We ran BLYP on C [Fd-3m] and found that its bulk modulus is 407 GPa. When it is measured, the bulk modulus is 443 GPa (diamond, 298 K).
When spinel Co3O4 is calculated with PBEsol, harmonic, on the crystal relaxed again in that (remark: without LO-TO splitting), the highest zone-center phonon is 643 cm-1. Experimentally, it has a highest zone-centre phonon of 691 cm⁻¹ (spinel, 312 K, A1g, Raman-active modes only).
When CeCoIn5 [P4/mmm] is calculated with r2SCAN+D3, the elastic constant C33 is 135 GPa, the elastic constant C44 is 41.2 GPa and the elastic constant C66 is 46.8 GPa.
When RbPSe6 [Pca21] is calculated with HSE06+D3, the formation energy is -0.41 eV/atom.
We ran B3LYP on rock-salt KCl and found that its Debye temperature is 233 K. Experimentally, it has a Debye temperature of 233 K (calorimetric, near 0 K, from T^3 law).
We ran r2SCAN on AlB2-type CrB2 [P6/mmm] and found that its volume is 7.8 Å³/atom. In experiments on CrB2 (P6/mmm), the volume is 7.82 Å³/atom (diffraction).
We ran r2SCAN on B2 CsCl and found that its volume is 35.5 Å³/atom. In experiments on it, the volume is 34.84 Å³/atom (diffraction).
When ilmenite-type MnTiO3 is calculated with r2SCAN, the lattice constant a is 5.117 Å and the lattice constant c is 14.211 Å. When it is measured, a = 5.126 Å (ilmenite).